Within LAK, AuRbSe in No. 63 is found to have a calculated band gap of 2.19 eV.
Within HSE06, EuRuIrGe2 in F222 is found to have a cell volume per atom of 18.6 A^3/atom.
Within HSE03, AlCu2Nb in No. 99 is found to have a calculated band gap of 0.00 eV.
Within PBEsol, YLiTe2 in No. 164 is found to have an electron band mass of 0.41 m_e.
D022 Ni3V was studied in HSEsol, where its calculated band gap equals 0.00 eV.
post-perovskite magnesium metasilicate was studied in PET-OMat-S (machine-learned potential), where its cell volume per atom equals 8.4 A^3/atom. As measured, MgSiO3 (Pbca) has a volume of 10.42 Å³/atom (diffraction).
GaIn3S3Se3 in No. 146 (biaxial ε∥ = -2%, (0001) plane) was studied in PBEsol, where its calculated band gap equals 0.00 eV.
NbWHfC3 in P3m1 was studied in r2SCAN, where its density ρ equals 9.604 g/cm^3, its mean distance to the closest neighbouring atom equals 2.042 Å, its lattice parameter a equals 3.419 Å, its lattice constant c equals 8.391 Å and its mean Hf-site bond distance (CN = 4) equals 2.163 Å.
Sn4In4AgCu in No. 38 was studied in SOGGA, where its density of states within about 0.4 eV of the Fermi energy equals 0.443 states/eV per atom.
Within r²SCAN+rVV10, CoSr3O6 in No. 12 is found to have a calculated band gap of 0.00 eV.
CuFe2Ca3O6 in No. 12 was studied in LDA, where its calculated band gap equals 0.00 eV.
kesterite CZTSe was studied in HISS, where its calculated band gap equals 1.42 eV. Experimentally, it has a band gap of 0.93 eV (tetragonal (kesterite or stannite), 300 K, spectroscopic ellipsometry).
FeLu2KO6 in No. 148 was studied in r2SCAN, where its calculated band gap equals 1.29 eV.
Within HISS, Pd4Al3 in Immm is found to have a calculated band gap of 0.00 eV.
Within PET-MAD-S 1.6 (machine-learned potential), Hg4SSeTe2 in No. 121 is found to have a C44 of 19.30 GPa, a ν (Hill average) of 0.366, a longitudinal sound velocity vl (polycrystalline) of 2.818 km/s, a transverse elastic wave velocity in the polycrystal of 1.294 km/s and an elastic Debye temperature θD of 137.3 K.
Within r2SCAN, Sn3Ga3Au2CuZr3 in No. 2 (-3% (010) biaxial strain, out-of-plane dimension fixed) is found to have a mean distance to the closest neighbouring atom of 2.804 Å, a minimum first-shell coordination distance d_min of Au of 2.820 Å and a longest Au–X distance (X = first-shell neighbor) of 3.042 Å.